Compound & Symmetry & System & Theory & Remark & Result & experiment \\
\hline
LiZnSb & No. 59 & substitutional Sr impurity at the Li site (SrLi), 1-in-8 doping, with +0.5% equibiaxial strain parallel to (100) & vdW-DF-C09 & doubtful: it includes the strain energy of another functional's geometry & substitution energy -0.62 eV & - \\
HfZrCN & P3m1 & neutral C vacancy, 36-atom cell & GGA-PBEsol & - & mean outward shift of the defect site's first shell of neighbours 0.080 Å; largest shift of a host atom 0.165 Å & - \\
CdMnTe$_2$ & No. 8 & - & GGA-PBEsol & - & largest spin moment on one atom 4.101 μB & - \\
NbV$_5$Sn$_2$ & No. 115 & - & AM05 & - & energy of mixing from V3Sn and Nb3Sn in the Pm-3n structure 23.00 meV/atom & - \\
VTiSi$_2$(0 1 0) surface & No. 65 & 6.3 Å slab & LDA & - & work function 4.18 eV & - \\
PdNiSeTe & P3m1 & - & PET-OMat-S (machine-learned potential) & without LO-TO splitting & highest zone-center phonon 192 cm⁻¹ & - \\
A-type Y$_2$O$_3$ & - & substitutional N impurity at the O site (NO) (6-fold site), 1-in-18 doping, with +1% equibiaxial strain parallel to (0001) & HSE06@PBE & - & calculated widest gap near the Fermi level 2.745 eV; calculated gap between filled and empty levels 1.615 eV; net spin moment of the cell 1 μB; largest spin moment on one atom 0.261 μB & undoped Y2O3 (bixbyite, Ia-3): band gap 5.5 eV \\
In$_2$GaPSb$_2$(0 1 0) surface & No. 44 & 20.0 Å slab & GGA-PBE & - & work function 4.44 eV & - \\
Au$_2$Cu(0001) surface & No. 164 & 20.1 Å slab & WC & doubtful: it includes the strain energy of another functional's geometry & surface energy 0.83 J/m² & - \\
fluorite-type CoSi$_2$(1 1 0) surface & No. 225 & 11.3 Å slab & GGA-PBE & doubtful: it includes the strain energy of another functional's geometry & surface energy 1.67 J/m² & - \\
CsK$_2$RbI$_2$Br$_2$ & No. 119 & - & GGA-PBE & - & lattice constant a 7.316 Å; lattice constant c 14.31 Å & - \\
AuCuSn$_2$ & No. 164 & - & GGA-PBE & - & density of states within about 0.4 eV of the Fermi level 0.343 states/eV per atom & - \\
Y$_2$AlSi$_2$(1 0 0) surface & No. 71 & 12.2 Å slab & GGA-PBEsol & - & work function 3.31 eV & - \\
HfTiO$_4$(1 0 0) surface & No. 31 & 7.8 Å slab & GGA-PBE & - & calculated smallest direct gap 3.879 eV & - \\
MgZn$_7$O$_8$ & No. 6 & neutral O monovacancy (VO) (site 4 of 8), relative to the pure elements, supercell of 32 atoms & PBE+D4 & doubtful: it includes the strain energy of another functional's geometry & formation energy 4.07 eV & - \\
BiSbSTe$_2$ & No. 160 & isolated sheet, 2 layers thick & HSE03 & doubtful & electron affinity 5.47 eV & - \\
Hf$_2$Se$_3$S$_3$ & No. 6 & isolated sheet, 3 layers thick & vdW-DF-C09 & doubtful & electron affinity 5.64 eV & - \\
GaAlN$_2$(11$\bar{2}$0) surface & No. 160 & 6.3 Å slab & GGA-PBEsol & - & electron affinity 3.78 eV & - \\
CsFe$_2$As$_2$(1 0 1) surface & No. 139 & 7.2 Å slab & GGA-PBEsol & - & density of states within about 0.2 eV of the Fermi level 0.842 states/eV per atom; spin polarisation near the Fermi level -48.09 %; largest spin moment on one atom 2.164 μB & - \\
LiZrTa(10$\bar{1}$0) surface & No. 194 & 4.1 Å slab & PET-OMat-S (machine-learned potential) & - & surface energy 1.32 J/m² & - \\
BaCd$_2$CTe & No. 156 & - & HSE & - & calculated band gap 0.58 eV & - \\
Hf$_3$Zr$_3$CN$_5$ & No. 8 & neutral C-on-N antisite (CN) (site 5 of 5), relative to the pure elements, supercell of 36 atoms & MS2 & doubtful: it includes the strain energy of another functional's geometry & formation energy 2.08 eV & - \\
TiGaSb & Fdd2 & (100) surface, 4.0 Å film & GGA-PBE & - & work function 4.43 eV & - \\
InGaAlAs$_3$ & No. 44 & - & GGA-PBEsol & - & formation energy -0.30 eV per atom & - \\